B3 magnesium selenide, under +1.12% shear between [001] and [110] by HISS+SOC -> mean electron effective mass 0.21 electron masses
C5H4N2O3S2 in P-1 by r2SCAN+rVV10 -> mean electron effective mass 2.21 electron masses
tribarium tungstate (Ba3WO6) in Fm-3m, at 10 GPa by GGA-PBEsol -> mean electron effective mass 0.62 electron masses
Pb3Cd2S3Te2 in R3m, +3% [1-100] uniaxial strain by r²SCAN -> mean electron effective mass 0.24 electron masses
Mg3CdO4 in Cmmm by N12-SX -> mean electron effective mass 0.34 electron masses
BaGa2B2O7 in Cmcm by r2SCAN-L -> mean electron effective mass 0.45 electron masses
Pb4H6Cl10Si4 in P-1, at 1.5 GPa by r2SCAN+D3(BJ) -> mean electron effective mass 0.62 electron masses
neon (Ne) in Im-3m, biaxial ε_∥ = +1%, (001) plane by rVV10 -> mean electron effective mass 0.75 electron masses [measured: unstrained Ne (solid, Fm-3m): electron mass = 0.5 m_e (from Wannier series of CH3I impurity, impurity exciton spectra)]
Ba2Na4Sn2SeS5Te2 in Cm by GGA-PBEsol -> mean electron effective mass 0.74 electron masses
NaBa2O6I in Fm-3m by HSE -> mean electron effective mass 0.48 electron masses
RaMnTeO6 in P312 by GGA-PBEsol -> mean electron effective mass 0.85 electron masses
C6Br6 in P21/c, -1.5% biaxial strain in the (100) plane by r2SCAN+D3(BJ)-ATM+SOC -> mean electron effective mass 0.66 electron masses
BaAgAsS4 in I-4 by MVS -> mean electron effective mass 3.32 electron masses
YDS (Y2Si2O7) in P2_1/m by r²SCAN -> mean electron effective mass 0.49 electron masses
bismuth oxyselenide (Bi2O2Se) in I4/mmm, -1.5% [100] uniaxial strain by OFR2 (remark: doubtful: the result may have an error that comes from the set-up or the analysis) -> mean electron effective mass 0.17 electron masses [measured: unstrained Bi2O2Se (I4/mmm): electron mass = 0.13 m_e (in the basal plane, Shubnikov-de Haas oscillations)]
PbZnTe2 in R3m, biaxial ε_∥ = -1%, (0001) plane by rSCAN -> mean electron effective mass 0.35 electron masses
C2H6N10O2 in P-1, at 4.5 GPa by HLE16 -> mean electron effective mass 3.19 electron masses
CaGa4O7 in C2/c, +1.6% [100] uniaxial strain by r²SCAN -> mean electron effective mass 0.37 electron masses
C5FeTe5 in C2/c by MS-PBEl -> mean electron effective mass 2.08 electron masses
RbAlP in C2/m, -0.8% [010] uniaxial strain by GGA-PBEsol -> mean electron effective mass 0.43 electron masses
K2PbBr6 in I4/m by LDA -> mean electron effective mass 0.25 electron masses
BaCuPS4 in I-4 by TASK -> mean electron effective mass 1.75 electron masses
C4H5BrN2O in P-1, at 3 GPa by LDA (remark: doubtful) -> mean electron effective mass 2.31 electron masses
KLiSe in P4/nmm by HSE -> mean electron effective mass 0.28 electron masses